Calculated properties

Compound; Symmetry; Case; Theory; Volume per atom [Å^3/atom]; experiment
MoSi2-type Ti₂Pd; I4/mmm, no. 139; -; r²SCAN; 16.0; volume 16.00 Å³/atom (diffraction)
Mo2Re2S5TeSe2; Pm; +1% uniaxial strain along [100]; rVV10; 20.2; -
monoclinic ordered Sn₀.₅Ge₀.₅Se₀.₂₅Te₀.₇₅; Cm, no. 8; -; PBEsol; 27.6; -
Mg7Pb; P-6m2; -; r²SCAN; 23.0; -
ZrPtS4; P2/c; -; HSE06+D3; 21.5; -
tetragonal ordered W₀.₆Mo₀.₄Ru; P4/mmm, no. 123; -; PBEsol; 14.5; -
orthorhombic Au₆Sn₂Bi₃Sb; Amm2, no. 38; -; HSE06; 24.5; -
tetragonal ordered CdS₀.₄Se₀.₆; I4/mmm, no. 139; -; PBEsol; 21.4; -
Cd3AsCl3; Pm; -; HSE06; 33.0; Cd3AsCl3 (Pnma): volume 26.93 Å³/atom (diffraction)
Pd2Pt3Ni2; I4mm; -; PBEsol; 13.6; -
In4Ga2Sb3As3; P-4m2; -; PBEsol; 29.4; -
LaTiTaO6; P-31c; -; HSE06; 13.5; -